Simulation summary

Compound & Symmetry & Case & Method & Remark & Result & observed \\
\hline
YLi$_{3}$As$_{2}$ & P-3m1 & - & PET-MAD-S 1.6 (machine-learned potential) & without LO-TO splitting & highest optical phonon frequency at Γ 434 cm-1 & - \\
A15 AuZr$_{3}$ & - & - & LDA & - & mean atomic volume 19.6 Å³/atom & volume 20.64 Å³/atom (diffraction) \\
NbRu2Fe & I4/mmm & - & PBEsol & - & near-E$_{F}$ spin polarization -22.98 %; largest single-site spin moment (m$_{max}$) 3.175 Bohr magnetons & - \\
ZnInHf & P4/nmm & - & PBEsol & - & c-axis resistivity scaling figure of merit (ρ$_{0λ}$) 18.44 10⁻¹⁶ Ω m² & - \\
Ta2PtGa3 & R-3m & on the lattice of Ta2PtCu3 & BEEF-vdW & - & electronic DOS in a window of about ±0.2 eV centered on the Fermi energy 0.345 states/eV per atom & - \\
NaK$_{2}$RbI$_{4}$ & P2/m & - & PBEsol & - & static dielectric constant 7.0 & - \\
InBaO$_{6}$I & P312 & - & GAM & - & electron effective mass m* 0.50 m_e & - \\
In2GaP3 & I-4m2 & -0.75% biaxial strain in the (001) plane & vdW-DF2 & - & strain-induced change in total energy 0.745 meV per atom; average in-plane normal stress (+ tensile, − compressive) -0.622 GPa & - \\
ordered Mg$_{0.75}$Zn$_{0.25}$O & Cmmm & P = 4 GPa & PBEsol & - & theoretical energy gap 3.48 eV & - \\
rocksalt GaN & Fm-3m & biaxially strained by -3% in the (111) plane, cell otherwise fixed & HSE06 & - & mean nearest-neighbour distance 2.063 Å; shortest Ga–X distance (X in the first shell) 2.063 Å; first-shell Ga bond distance (max.) 2.063 Å & - \\
ordered MgS$_{0.2}$Se$_{0.8}$ & Immm & - & MACE-MPA-0 (machine-learned potential) & without LO-TO splitting & highest optical phonon frequency at Γ 319 cm-1 & - \\
In$_{3}$Ga$_{3}$As$_{2}$Bi$_{4}$ & Pmm2 & - & PBEsol & without LO-TO splitting & highest optical phonon frequency at Γ 208 cm-1 & - \\
V$_{2}$MgS$_{6}$ & C2/m & - & r2SCAN+rVV10 & - & theoretical minimum direct band gap 0.986 eV & - \\
In$_{4}$GeSb$_{2}$Se & I-42m & - & PBEsol+D3(BJ) & - & E$_{form}$ -0.07 eV/atom & - \\
PdKRbBr$_{4}$ & Pmmm & +2.25% shear deformation between [001] and [100] & PET-OMAD-S+D3(BJ) (machine-learned potential) & - & strain-induced change in total energy 0.540 meV per atom; shear component of the stress tensor 0.238 GPa & - \\
BaSb$_{2}$O$_{6}$ & P4/mmm & - & AM05 & - & electronic DOS in a window of about ±0.2 eV centered on the Fermi energy 0.241 states/eV per atom & - \\